Computed values

Experimentally, Pd2B (Pnnm) has a volume of 12.47 Å³/atom (diffraction). With r2SCAN-L, we obtain for orthorhombic Pd2B (#58) a volume of 13 Å3/atom.

With LDA, we obtain for Ti2SnAsTe2 (P-4m2) a volume of 20 Å3/atom.

With PBEsol, we obtain for tetragonal Tl2ZnSe4 (#121) a volume of 28 Å3/atom.

Calculations on orthorhombic WRuN (#74) with LDA yield a volume of 11 Å3/atom.